Calculated properties

Task: estimate the revPBE+D3(BJ) result for monoclinic Na2CO3 (+2.4% (100) biaxial strain).
Answer: theoretical minimum vertical band gap 4.321 eV

Task: estimate the HSE06@PBE result for orthorhombic KNaSbNbO6 (space group Pmmm).
Answer: theoretical minimum vertical band gap 3.846 eV

Task: estimate the DFT (PBEsol) result for monoclinic Ca2FeMoO6 (space group P21/c) ((010) biaxial strain, ε_∥ = +3%, ε_⊥ = 0) (remark: doubtful).
Answer: theoretical minimum vertical band gap 0.202 eV

Q: What does DFT (PBE) give for rhombohedral LaTaO2S2 (space group R-3m)?
A: The theoretical minimum vertical band gap is 0.604 eV.

Task: estimate the HSE06@PBE result for monoclinic Hf2Si2SO7 (space group Cm) (under +1.8% shear between [100] and [010]).
Answer: theoretical minimum vertical band gap 5.217 eV

Task: estimate the HSE06@PBE result for monoclinic Mg2SnSiN4 (space group C2) (P = 4 GPa).
Answer: theoretical minimum vertical band gap 3.695 eV

Q: What does hybrid DFT (HSE06) give for hexagonal BAs (space group P-6m2)?
A: The theoretical minimum vertical band gap is 1.082 eV.
Experimentally, BAs (zinc blende, F-43m) has a smallest direct gap of 4.12 eV (300 K, spectroscopic ellipsometry).

Task: estimate the DFT (PBEsol) result for monoclinic TaVO5 (space group Pm) (P = 6 GPa).
Answer: theoretical minimum vertical band gap 1.282 eV

Task: estimate the PW91 result for wurtzite ZnS (space group P63mc).
Answer: theoretical minimum vertical band gap 2.340 eV
Experimentally, ZnS (P63mc) has a band gap of 3.91 eV (2H, 2 K, gap at Gamma).

Q: What does HSE06@PBE give for a freestanding sheet of GaS?
A: The theoretical minimum vertical band gap is 3.864 eV.

Task: estimate the HSE06@PBE result for orthorhombic HfZrO4 (space group Pmmn) (uniaxially strained by +3% along [010]).
Answer: theoretical minimum vertical band gap 6.086 eV

Task: estimate the hybrid DFT (HSE06) result for B1 LiCl.
Answer: theoretical minimum vertical band gap 8.001 eV
Experiment gives it a band gap of 9.4 eV.